In the lab, Ti5Si4 (P41212) shows a formation enthalpy of -683 kJ/mol, or -0.786 eV/atom (mass spectrometry). r²SCAN predicts that Ti5Si4 in Pnma, #62 has a formation enthalpy of -0.81 eV atom⁻¹.